Na2PtC2 (P-3m1) by LDA → mean atomic volume 17.2 Å^3/atom
Au4O3S3 (C2), +1% biaxial strain in the (001) plane by PET-OMAD-S (machine-learned potential) → mean atomic volume 16.9 Å^3/atom
Mg2TiSiO6 (R3) by PBE → mean atomic volume 9.8 Å^3/atom
Ni4SiGe (P-6m2) by PBEsol → mean atomic volume 11.0 Å^3/atom
CsCl-type BeNi by AM05 → mean atomic volume 8.6 Å^3/atom
PbPdO2 (lead palladium oxide) (Imma) by PBE → mean atomic volume 15.8 Å^3/atom; vs measured: volume = 15.05 Å³/atom (diffraction)
Al4TiC4 (aluminum titanium carbide) (P-3m1), +1% uniaxial strain along [1-100] by PBE → mean atomic volume 11.3 Å^3/atom
Cd3Hg4S4Se3 (R3m) by Stillinger-Weber (force field) → mean atomic volume 26.2 Å^3/atom
GaP (gallium phosphide) (R-3m), at 4 GPa by PBEsol → mean atomic volume 19.7 Å^3/atom; vs measured: GaP (F-43m) at ambient pressure: volume = 20.24 Å³/atom (diffraction)
NbPCl (R3m) by PBE+D3(BJ) → mean atomic volume 20.4 Å^3/atom
Ta (I4/mmm) by LDA → mean atomic volume 17.6 Å^3/atom; vs measured: Ta (P-421m): volume = 18.44 Å³/atom (295 K, diffraction)
beta-Hg2MoO4 (P21/c), +2.4% uniaxial strain along [001] by PET-OMat-S+D3(BJ) (machine-learned potential) → mean atomic volume 18.3 Å^3/atom
HfZrTi2O8 (hafnium zirconium titanium oxide) (I-4), +2.4% biaxial strain in the (001) plane by PBE → mean atomic volume 11.2 Å^3/atom
CsNaPdI2Br4 (I-4m2), at 3 GPa by LDA → mean atomic volume 27.8 Å^3/atom
Y3Sc2AlN6 (P3m1) by PBEsol → mean atomic volume 12.3 Å^3/atom
Ga4P2AsSb (Amm2) by PBE → mean atomic volume 23.7 Å^3/atom